First-principles data

DFT (PBEsol) gives monoclinic MoCrB$_{8}$ (C2/m, no. 12) (at a pressure of 9 GPa) an electronic density of states near the Fermi level (within about 0.2 eV) of 0.095 states/eV per atom.
rev-vdW-DF2 gives trigonal Ge$_{2}$As$_{2}$Te$_{5}$ (P-3m1, no. 164) (uniaxial strain ε = +1% along [11-20]) a mean transverse strain ε$_{trans}$ of -0.293 %.
MACE-MPA-0 (machine-learned potential) gives Ga4NP2As (R3m) an average volume per atom of 19.2 Å^3/atom.
DFT (PBEsol) gives orthorhombic SnFeGe (Ima2, no. 46) (alternating spin-up and spin-down (001) planes) an average volume per atom of 16.1 Å^3/atom.
DFT (PBE) predicts that V4CN3 (Pm-3m) (at 7.5 GPa) has an electronic density of states near the Fermi level (within about 0.2 eV) of 0.698 states/eV per atom.
DFT (r2SCAN) predicts that ZrWO5 (Pm) (+2% biaxial strain in the (001) plane) has an average volume per atom of 14.1 Å^3/atom.
DFT (PBEsol) gives monoclinic TiW$_{5}$N$_{6}$ (C2/m, no. 12) an E$_{form}$ of -0.39 eV/atom.
DFT (PBE) predicts that Cs2LaYZn2Te6 (C2/m) (+2% uniaxial strain along [001]) has a calculated E$_{gap}$ of 1.53 eV.
DFT (PBE) gives Pt4Mn3Al (Im-3m) (remark: not the ground state) a calculated E$_{gap}$ of 0.00 eV.
MACE-MPA-0 (machine-learned potential) predicts that cubic barium titanate (Pm-3m, no. 221) (-1.5% biaxial strain parallel to (001)) (remark: without LO-TO splitting) has a highest phonon wavenumber at q = 0 (without LO–TO splitting) of 461 cm-1. In experiments on unstrained BaTiO3 (P4mm), the highest zone-centre phonon is 515 cm⁻¹ (single crystal, Raman).
DFT (PBE) predicts that trigonal ScInGa$_{2}$O$_{6}$ (P-3m1, no. 164) (remark: without LO-TO splitting) has a highest phonon wavenumber at q = 0 (without LO–TO splitting) of 641 cm-1.
MEAM (force field) gives MnFeNi6 (P4/mmm) (+2.4% biaxial strain in the (110) plane) an average volume per atom of 11.6 Å^3/atom.
DFT (PBEsol) predicts that a 2D form of bismuth telluride (Bi$_{2}$Te$_{3}$) has an average in-plane Young's modulus of the sheet of 50.71 N/m.
DFT (PBE) predicts that Cr3Si (Pm-3n) has an average volume per atom of 11.5 Å^3/atom. As measured, Cr3Si (Pm-3n) has a volume of 11.81 Å³/atom (diffraction).
SevenNet-l3i5 (machine-learned potential) predicts that tetragonal aluminum niobate (AlNbO$_{4}$) (I4$_{1}$/a, no. 88) has an average volume per atom of 10.0 Å^3/atom.
hybrid DFT (HSE06) predicts that rhombohedral CrGeO$_{3}$ (R-3, no. 148) has a calculated lowest direct bandgap of 1.982 eV and a largest atomic spin magnetic moment of 2.839 μ_B.
DFT (r2SCAN) predicts that orthorhombic Sr$_{5}$Fe$_{2}$CrO$_{10}$ (Fmm2, no. 42) has a largest atomic spin magnetic moment of 3.900 μ_B.
DFT (PBEsol) predicts that trigonal Ta$_{3}$Nb$_{5}$C$_{8}$ (P3m1, no. 156) has an E$_{form}$ of -0.23 eV/atom.
DFT (r2SCAN) predicts that tetragonal Tl$_{2}$Co$_{2}$O$_{3}$ (P4$_{3}$2$_{1}$2, no. 96) has a largest atomic spin magnetic moment of 2.540 μ_B.
DFT (r2SCAN) gives monoclinic SnGeSi$_{2}$O$_{8}$ (Pm, no. 6) (+2% biaxial strain parallel to (010)) a calculated E$_{gap}$ of 2.48 eV.
DFT (PBEsol) gives rhombohedral CoAg$_{2}$Cu$_{2}$ (R3m, no. 160) (+1% biaxial strain parallel to (0001)) (remark: doubtful) a ΔE vs. the undeformed cell of 2.151 meV per atom.
Stillinger-Weber (force field) gives orthorhombic Cd$_{4}$HgTe$_{5}$ (Imm2, no. 44) an average volume per atom of 33.9 Å^3/atom.
SCAN gives InGaCuO4 (R3m) an electronic density of states near the Fermi level (within about 0.2 eV) of 0.079 states/eV per atom, a spin polarization around the Fermi energy of -88.48 % and a largest atomic spin magnetic moment of 0.707 μ_B.
DFT (PBEsol) predicts that orthorhombic bismuth niobate (BiNbO$_{4}$) (Cmmm, no. 65) has a directionally averaged hole effective mass (harmonic mean) of 0.356 mₑ.